Relaxed structures from a DFT study of Cd on C's site in SiC (F-43m)

They can include metastable forms and reference structures, such as a clean host or a free molecule. Learned potentials proposed many of the starting structures, and made any amorphous part.

A periodic cell (C35CdSi36, charge -1, net moment 1 μB), relaxed in DD-RSH-CAM with forces of up to 0.18 eV/Å left:
72
Lattice="0 -4.3567 8.7134 8.7134 0 4.3567 -4.3567 8.7134 0" pbc="T T T"
Cd 1.107 1.085 1.111
C -1.156 3.341 1.075
Si -2.216 4.394 2.188
Si 0.03 6.493 2.182
Si 2.423 -0.202 2.433
Si -0.244 2.413 2.426
C 1.111 3.337 3.327
C -1.09 5.439 3.279
C 3.264 5.437 3.264
C 1.095 7.611 3.264
C 1.083 -1.159 3.35
C -1.155 1.08 3.353
C 3.372 1.102 3.368
Si 2.165 6.504 4.348
Si 0.001 0.002 4.365
Si 4.414 -0.004 4.402
Si 2.196 2.195 4.357
Si 6.53 2.188 4.353
Si -0.005 4.376 4.393
Si 4.353 4.363 4.355
Si -2.173 6.499 4.402
C 3.283 -1.091 5.449
C 1.095 1.12 5.417
C 1.1 5.446 5.443
C 3.208 7.578 5.449
C 5.489 1.095 5.478
C -1.093 3.266 5.452
C 3.28 3.276 5.453
C -3.274 5.416 5.477
C 5.417 5.472 5.451
Si -0.014 -2.176 6.521
Si 2.188 0.038 6.489
Si -0.003 2.187 6.531
Si 4.369 2.189 6.539
Si -2.185 4.338 6.545
Si 2.184 4.36 6.538
Si 0.039 6.536 6.514
Si 4.344 6.549 6.544
Si 6.552 0.005 6.553
C 1.073 -1.018 7.538
C -1.025 5.425 7.54
C 5.452 -1.087 7.62
C -1.091 1.095 7.618
C 3.275 1.093 7.611
C -3.277 3.201 7.571
C 1.093 3.261 7.616
C 5.438 3.277 7.634
C 3.261 5.449 7.632
Si 2.409 -1.951 8.451
Si 6.528 -2.17 8.707
Si 0 0.01 8.704
Si 4.389 0.021 8.698
Si -2.187 2.176 8.716
Si 2.18 2.17 8.699
Si 6.507 2.188 8.75
Si -0.014 4.346 8.694
Si 4.345 4.355 8.719
C 5.406 -3.271 9.767
C 7.613 -1.085 9.801
C 3.332 -1.041 9.807
C 1.117 1.058 9.798
C 5.436 1.091 9.807
C -1.024 3.193 9.797
C 3.251 3.257 9.792
Si 2.125 4.35 10.838
Si 4.364 -2.18 10.891
Si 2.194 -0.01 10.888
Si 6.531 0.006 10.893
Si 4.339 2.145 10.87
C 7.52 -3.253 11.878
C 5.444 -1.08 11.982
Si 4.115 4.183 12.826
